Calculated properties

When a two-dimensional structure of Sb2SeTe2 is calculated with PET-OMat-S (machine-learned potential) (remark: without LO-TO splitting), the ω_max(Γ) is 174 1/cm.
We ran DFT (PBEsol) on PbSbS2Br in No. 12 (-1% [100] uniaxial strain) (remark: without LO-TO splitting) and found that its ω_max(Γ) is 285 1/cm.
When GaYN2 in No. 115 (using the InGaN2 cell parameters) is calculated with DFT-LDA (remark: without LO-TO splitting), the ω_max(Γ) is 683 1/cm.
We ran PET-OMat-S (machine-learned potential) on W2Hf4SiGeO16 in No. 115 (remark: without LO-TO splitting) and found that its ω_max(Γ) is 942 1/cm.
We ran SevenNet-l3i5 (machine-learned potential) on CsInCl4 in R-3m (remark: without LO-TO splitting) and found that its ω_max(Γ) is 315 1/cm.
When Ti2SrBaO6 in No. 225 (-1.5% [111] uniaxial strain) is calculated with DFT (PBEsol) (remark: without LO-TO splitting), the ω_max(Γ) is 798 1/cm.
When Ga6P3As2Sb in No. 1 is calculated with MACE-MPA-0+D3(BJ) (machine-learned potential) (remark: without LO-TO splitting), the ω_max(Γ) is 366 1/cm.
We ran Stillinger-Weber (force field) on Hg4SeTe3 in No. 215 (-1.2% [111] uniaxial strain) (remark: without LO-TO splitting) and found that its ω_max(Γ) is 199 1/cm.
When SnHfMg4O8 in No. 12 is calculated with MACE-MPA-0 (machine-learned potential) (remark: without LO-TO splitting), the ω_max(Γ) is 644 1/cm.
When ScLaO3 in No. 156 is calculated with PET-OMat-S (machine-learned potential) (remark: without LO-TO splitting), the ω_max(Γ) is 578 1/cm.
We ran DFT (PBE) on ZnCd3Se4 in No. 215 (remark: without LO-TO splitting) and found that its ω_max(Γ) is 180 1/cm.
When LaLuO2S in P3m1 (+1.5% biaxial strain in the (0001) plane, other dimensions held) is calculated with SevenNet-l3i5 (machine-learned potential) (remark: without LO-TO splitting), the ω_max(Γ) is 684 1/cm.
When Hf2TiMoO8 in P2 is calculated with CHGNet 0.3.0 (machine-learned potential) (remark: without LO-TO splitting), the ω_max(Γ) is 699 1/cm.
In experiments on GaSb (F-43m), the highest zone-centre phonon is 226 cm⁻¹ (by Raman scattering, on a bulk sample). We ran PBEsol+D3(BJ) on wurtzite GaSb in P63mc (remark: without LO-TO splitting) and found that its ω_max(Γ) is 234 1/cm.
We ran SevenNet-0 (machine-learned potential) on NiCo3C2 in No. 6 (remark: without LO-TO splitting) and found that its ω_max(Γ) is 616 1/cm.
We ran DFT (PBE) on Ga2PAs in No. 115 (remark: without LO-TO splitting) and found that its ω_max(Γ) is 346 1/cm.
We ran DFT (PBEsol) on ZnCdO2 in No. 156 (biaxial ε∥ = -1%, (0001) plane) (remark: without LO-TO splitting) and found that its ω_max(Γ) is 545 1/cm.
We ran MACE-MPA-0 (machine-learned potential) on Sn2GeSi in P-4m2 (-0.5% biaxial strain in the (001) plane) (remark: without LO-TO splitting) and found that its ω_max(Γ) is 297 1/cm.
We ran PET-MAD-S 1.6 (machine-learned potential) on InBNSb in No. 25 (remark: without LO-TO splitting) and found that its ω_max(Γ) is 1021 1/cm.
When MgPb2Se2Te in No. 164 (+2.4% axial strain along [0001] at fixed cross-section) is calculated with PET-MAD-S 1.6 (machine-learned potential) (remark: without LO-TO splitting), the ω_max(Γ) is 215 1/cm.
In experiments on unstrained InP (zinc blende (B3), F-43m), the highest zone-centre phonon is 306.9 cm⁻¹ (confocal micro-Raman). We ran r2SCAN meta-GGA on wurtzite InP (+4.5% [0001] uniaxial strain) (remark: without LO-TO splitting) and found that its ω_max(Γ) is 309 1/cm.
We ran PET-OMAD-S (machine-learned potential) on TaLi2AsO6 in No. 148 (remark: without LO-TO splitting) and found that its ω_max(Γ) is 861 1/cm.
When Bi4PO4Br in No. 12 is calculated with SevenNet-0 (machine-learned potential) (remark: without LO-TO splitting), the ω_max(Γ) is 433 1/cm.
We ran DFT (PBE) on GaScN2 in No. 156 (biaxial ε∥ = +1%, (11-20) plane) (remark: without LO-TO splitting) and found that its ω_max(Γ) is 594 1/cm.